First-principles data

[PBE] Hf5C3N2 (space group R-3m, No. 166), point defect V_C (q = 0) (site 2 of 2), 30 atoms/cell (remark: doubtful: it relaxed to a cell whose proportions differ from the given one's by over 8%): electronic DOS in a window of about ±0.4 eV centered on the Fermi energy = 0.257 states/eV per atom
[PBEsol] iron(II) oxide (space group P42/mmc, No. 131), (101) face, 4.8 Å thick film (remark: not the ground state): average nearest-neighbor distance = 1.865 Å, geometric slab thickness excluding atomic radii = 3.757 Å, shortest interatomic distance = 1.837 Å
[PBE] NiCuZn2 (space group P4/mmm), (110) surface, 3.8 Å film: workfunction = 4.32 eV
[BLYP] indium(III) oxide (space group Pbcn, No. 60), (010) face, 5.5 Å thick film: electron affinity χ = 5.29 eV; vs measured: In2O3 (Ia-3): electron affinity 4.5 eV
[PBE] Cd2AsCl (space group P3m1, No. 156), (11-20) face, 9.0 Å thick film: average nearest-neighbor distance = 2.592 Å, geometric slab thickness excluding atomic radii = 7.859 Å, shortest interatomic distance = 2.542 Å
[LDA] wurtzite aluminum phosphide (space group P63mc, No. 186), (11-20) face, 9.7 Å thick film: electron affinity χ = 3.95 eV
[PBE] Si3Ge2Sn (space group Imm2, No. 44): a = 4.065 Å, lattice constant b = 4.070 Å, unit cell dimension c = 17.31 Å
[r2SCAN] BaBe3O4 (space group P-62c), Cl substituting for O (5-fold site), 1 in 32: calculated largest energy gap near the Fermi level = 3.689 eV, calculated energy gap between occupied and unoccupied states = 0.906 eV
[LDA] InBAs2 (space group R3m, No. 160), (11-20) face, 3.8 Å thick film: surface formation energy = 0.32 J/m^2
[PBEsol+D3] HgSbSe2S, sheet: electron affinity χ = 4.76 eV
[PBE] NiSi2 (space group Fm-3m), (110) surface, 9.5 Å film: workfunction = 4.67 eV; vs measured: NiSi2 (Fm-3m): work function 5.03 eV
[SCAN] beta-TaNO, (001) face, 10.3 Å thick film: electron affinity χ = 5.10 eV
[rev-vdW-DF2] RuPd4AlI2 (space group I4/mmm, No. 139) (remark: doubtful: it includes the strain energy of another functional's geometry): heat of formation = -0.33 eV atom⁻¹
[PBE+D4] ordered In0.25Ga0.75P0.5As0.5 (space group Fmm2, No. 42): V/N = 22.6 Å3/atom
[MACE-MPA-0 (machine-learned potential)] chalcopyrite magnesium silicon arsenide (space group I-42d, No. 122), point defect Si_Mg (q = 0), supercell size: 32 atoms, reference: pure elements: formation energy E_f = 1.94 eV
[PBE] CrSi2-type tantalum digermanide: V/N = 16.4 Å3/atom; vs measured: volume 15.79 Å³/atom (diffraction)